Calculated properties

crystal, space group, case, lab value, theory, remark, result
sodium bismuth oxide NaBiO₃, "R3c, rhombohedral", -, -, r²SCAN, -, Hill shear modulus 63.49 GPa; Hill Young's modulus EH 159.4 GPa; C11 196.8 GPa; C12 65.07 GPa; C13 73.72 GPa
Heusler Co₂MnGa, -, -, "ordered moment 3 μB (L21, for Mn)", LDA, -, electronic density of states near the Fermi level (within about 0.2 eV) 0.525 states/eV per atom; average Fermi velocity 1.849 10⁵ m/s; electron spin polarization in an energy window around EF 83.16 %; largest atomic spin magnetic moment 2.485 Bohr magnetons
intermetallic Fe₇Co₃Pd₃Ni, "P4mm, tetragonal", -, -, MACE-MPA-0 (machine-learned potential), without LO-TO splitting, highest Γ-point phonon frequency 250 cm-1
RbBe₂BO₃F₂, "R32, rhombohedral", -, "volume 12.53 Å³/atom (293 K, diffraction)", PBEsol, -, volume per atom 12.6 Å³/atom
lanthanum yttrium oxide La₃YO₆, "Cm, monoclinic", +2% biaxial strain in the (001) plane, -, PET-OMat-S (machine-learned potential), -, volume per atom 16.4 Å³/atom
intermetallic CoFe₃, "P4/mmm, tetragonal", -, -, MEAM (force field), -, volume per atom 11.7 Å³/atom
zirconium tantalum tungsten silicide ZrTaWSi₆, "P2, monoclinic", "+1.5% uniaxial strain along [010], other dimensions held", -, PBEsol, -, electronic density of states near the Fermi level (within about 0.2 eV) 0.313 states/eV per atom; strain energy 4.598 meV/atom; uniaxial normal stress (compression negative) 6.541 GPa
B2 LaMg, -, +1% biaxial strain in the (110) plane, -, PET-OMAD-S (machine-learned potential), without LO-TO splitting, highest Γ-point phonon frequency 194 cm-1
intermetallic TaCu, "P4/mmm, tetragonal", -, -, PBE, -, Debye temperature derived from elastic moduli 276.3 K
ZnCdSe2, P3m1, +2.4% biaxial strain in the (0001) plane, -, PBE, -, directionally averaged hole effective mass (harmonic mean) 0.204 m0; strain energy 7.876 meV/atom; avg. in-plane stress (+ = tension) 2.006 GPa
MgY2Te4, P-6m2, -1% biaxial strain in the (0001) plane, -, r²SCAN, -, effective mass of electrons 0.94 m0
ordered W₀.₆Mo₀.₄Si₂, "Fmmm, orthorhombic", +2.4% shear strain between [100] and [001], -, r²SCAN, -, electronic density of states near the Fermi level (within about 0.4 eV) 0.101 states/eV per atom; strain energy 3.799 meV/atom; τ_shear 3.823 GPa
TiBiAl2O6, R3, +3% shear strain between [11-20] and [1-100], -, MACE-MPA-0 (machine-learned potential), -, strain energy 2.246 meV/atom; τ_shear 2.247 GPa
scandium lead tantalum oxide ScPb₂TaO₆, "Pmm2, orthorhombic", Pmm2 order with 67% unlike pairs, -, r²SCAN, doubtful: it includes the strain energy of another functional's geometry, E_form -2.64 eV atom⁻¹
lithium iron fluoride Li₂FeF₄, "P4₁22, tetragonal", -, -, r²SCAN, -, total magnetic moment per atom 0.57 μB per atom
NbGe, Fm-3m, -, -, PBEsol, -, volume per atom 17.5 Å³/atom
zirconium nitride ZrN, "P6₃/mmc, hexagonal", +1.6% biaxial strain in the (0001) plane, -, PBEsol, -, lattice strain Δd/d0 of the (0001) planes -0.685 %
ordered AlP₀.₅As₀.₅, "Pm, monoclinic", -0.8% uniaxial strain along [010], -, HSE06@PBE, -, computed Eg^dir 2.051 eV
Co3Pt2Ni3, P-4m2, -1% biaxial strain in the (001) plane, -, EAM (force field), -, volume per atom 11.6 Å³/atom
CuAu-ordered AlGaN2, P-4m2, +1% biaxial strain in the (001) plane, -, PBEsol, -, min. optical phonon freq. at Γ (imag. as negative) 254.3 cm-1
vanadium telluride V₃Te₄, "C2/m, monoclinic", -, volume 22.29 Å³/atom (diffraction), PBEsol, -, volume per atom 21.0 Å³/atom
AgCd, Pm-3m, -, -, PBE, -, electronic density of states near the Fermi level (within about 0.2 eV) 0.263 states/eV per atom; average Fermi velocity 14.40 10⁵ m/s; Hill shear modulus 16.72 GPa; Hill Young's modulus EH 46.68 GPa; C11 77.48 GPa; C12 73.05 GPa
ordered W₀.₂₅Mo₀.₇₅S₂, "P6̄m2, hexagonal", -, -, HSEsol, -, computed band gap Eg 1.30 eV
Zn4S3Se, P3m1, -, -, r2SCAN+SOC, -, volume per atom 20.4 Å³/atom
Pb2HgI6, P3m1, -, -, PBEsol, -, computed band gap Eg 1.23 eV
In₃P₂Sb, "P3m1, trigonal", +2% biaxial strain in the (0001) plane, -, PBE, -, strain energy 7.267 meV/atom; avg. in-plane stress (+ = tension) 1.894 GPa
delafossite PdCoO₂, "R3̄m, rhombohedral", -4.5% uniaxial strain along [1-100], -, PBE, -, volume per atom 10.4 Å³/atom
YScAlN3, P3m1, -, -, GW (G0W0@PBE), -, computed Eg^dir 2.304 eV
intermetallic AuCuSn₂, "P3̄m1, trigonal", -, -, LDA, -, electronic density of states near the Fermi level (within about 0.2 eV) 0.312 states/eV per atom; average Fermi velocity 11.51 10⁵ m/s
tungsten molybdenum nitride W₂MoN₃, "Amm2, orthorhombic", -1% biaxial strain in the (001) plane, -, r²SCAN, -, longest Mo bond length in the first coordination shell 2.225 angstrom; lattice strain Δd/d0 of the (001) planes 0.708 %
lanthanum fluoride LaF₃, "Pnma, orthorhombic", +0.5% uniaxial strain along [100], -, PBE, doubtful: the result may have an error that comes from the set-up or the analysis, directionally averaged hole effective mass (harmonic mean) 8.167 m0
Ga₂AlP₂Sb, "Imm2, orthorhombic", -2.25% biaxial strain in the (001) plane, -, PBEsol, doubtful, effective mass of electrons 0.34 m0